Computed values

elemental silicon-III, +0.5% biaxial strain in the (110) plane by SCC-DFTB (tight binding) → volume 19 Å³/atom; vs observed: unstrained Si (Ia-3): volume 18.26 Å³/atom (diffraction)
rhombohedral molybdenum triboride (MoB<sub>3</sub>) (R-3m), +2.4% biaxial strain in the (0001) plane by HSE12s → volume 9 Å³/atom
chalcopyrite zinc tin diphosphide by PBEsol (remark: without LO-TO splitting) → top optical phonon 350 cm-1
tetragonal NiSiSr (P4/nmm) by r2SCAN+rVV10 → volume 23 Å³/atom
MgVN2 (R-3m) by PBEsol → elastic Debye temperature 947.8 K
trigonal Se<sub>2</sub>Te<sub>2</sub>VW (P3m1), on the lattice of TaWSe2Te2 by PBEsol+DMFT → largest lasting moment of a d shell in the paramagnet 0.741 μB, largest instantaneous moment of a d shell 1.969 μB, mass enhancement of the quasiparticles 1.726
hexagonal NTi<sub>3</sub> (P6<sub>3</sub>22) by PET-OMat-S (machine-learned potential) → bulk modulus 153 GPa
tetragonal Ag<sub>2</sub>AuTi (I4/mmm) by HSE06 (remark: doubtful: it relaxed to a cell whose proportions differ from the given one's by over 8%) → density of states within about 0.2 eV of the Fermi level 0.400 states/eV per atom, spin polarisation near the Fermi level 12.76 %, largest spin moment on one atom 1.422 μB
tetragonal InLi<sub>2</sub> (I4/mmm) by rev-vdW-DF2 → volume 18 Å³/atom
tetragonal BaCuGa<sub>3</sub> (I4mm) by PET-OMat-S (machine-learned potential) (remark: without LO-TO splitting) → top optical phonon 163 cm-1
monoclinic GeInP (Cm) by PBEsol → volume 20 Å³/atom
tetragonal BaNiSn<sub>3</sub> (I4mm) by AM05 → energy of formation -0.5 eV/atom
monoclinic As<sub>2</sub>CaO<sub>8</sub>Pt (C2/m), +2% biaxial strain in the (001) plane by PBE0 → theoretical band gap 4.0 eV
tetragonal As<sub>2</sub>OSr<sub>4</sub> (I4mm) by TM → volume 27 Å³/atom
orthorhombic BaInSi<sub>3</sub> (Fmm2) by r2SCAN-L → density of states within about 0.4 eV of the Fermi level 0.337 states/eV per atom
monoclinic Cl<sub>4</sub>InK<sub>2</sub>Rb (P2/m), +1.5% biaxial strain in the (001) plane by HSE06 → theoretical band gap 4.3 eV
Cd3Be2Se2Te3 (R3m) by PBEsol → lowest optical phonon at the zone centre (negative if imaginary) 20.50 cm⁻¹
BaMnSi (P4/nmm) by rVV10 → density of states within about 0.2 eV of the Fermi level 0.784 states/eV per atom, spin polarisation near the Fermi level -32.35 %, shear modulus (Hill average) 14.83 GPa, Young's modulus (Hill average) 38.13 GPa, elastic constant C11 69.23 GPa, elastic constant C12 19.02 GPa
rhombohedral AsCa<sub>2</sub>PS<sub>6</sub> (R3), -1% biaxial strain in the (0001) plane by HSE06+D3 → lowest optical phonon at the zone centre (negative if imaginary) 41.64 cm⁻¹
monoclinic Ba<sub>2</sub>LuO<sub>6</sub>Zr (C2/m) by HSE06 → theoretical band gap 0.0 eV
AlGaIn2P4 (P3m1), at a pressure of 8 GPa by r2SCAN → theoretical smallest direct gap 1.356 eV
monoclinic PdTe<sub>5</sub> (P2/m), +1.8% shear strain between [100] and [010] by r2SCAN (remark: without LO-TO splitting) → top optical phonon 176 cm-1
cubic Ba<sub>2</sub>GeO<sub>6</sub>Zr (Fm-3m), on the lattice of Ba2ZrSnO6 by HSE06 → theoretical smallest direct gap 4.557 eV
orthorhombic B<sub>3</sub>V<sub>2</sub> (Cmcm) by HSE06 → density of states within about 0.2 eV of the Fermi level 0.292 states/eV per atom
tetragonal AgGaS<sub>4</sub>Zn<sub>2</sub> (I-42m) by PBEsol → hole mass (harmonic mean over directions) 0.444 m_e, shear modulus (Hill average) 28.24 GPa, Young's modulus (Hill average) 75.41 GPa, elastic constant C11 100.6 GPa, elastic constant C12 65.25 GPa
tetragonal AuMgSe<sub>4</sub>Zn<sub>2</sub> (I-42m) by WC → density of states within about 0.2 eV of the Fermi level 0.584 states/eV per atom
monoclinic AgCNO (P2<sub>1</sub>/m) by HISS → theoretical band gap 5.2 eV
tetragonal Al<sub>2</sub>CaTe<sub>4</sub> (P4/nbm), +1% biaxial strain in the (001) plane, other dimensions held by HSE06 → theoretical smallest direct gap 2.041 eV
BiAsO4 (I41/a), -1.5% biaxial strain in the (110) plane by PET-OMat-S (machine-learned potential) → energy relative to the unstrained cell 3.489 meV/atom, mean in-plane stress, positive in tension -2.967 GPa
VFe2Ni (R-3m), on the lattice of MnFe2Ni by r2SCAN (remark: doubtful) → density of states within about 0.2 eV of the Fermi level 1.091 states/eV per atom, mean Fermi velocity 2.445 10⁵ m/s, spin polarisation near the Fermi level -46.93 %, largest spin moment on one atom 2.879 μB
CoRuAu2 (I-4m2), on the lattice of RuRhAu2 by PBEsol → density of states within about 0.2 eV of the Fermi level 1.017 states/eV per atom, mean Fermi velocity 2.748 10⁵ m/s, spin polarisation near the Fermi level -35.95 %, largest spin moment on one atom 1.895 μB
tetragonal NSc<sub>2</sub>TiZn (P4/mmm) by r2SCAN → resistivity times mean free path, ρλ (along c) 14.32 10⁻¹⁶ Ω m²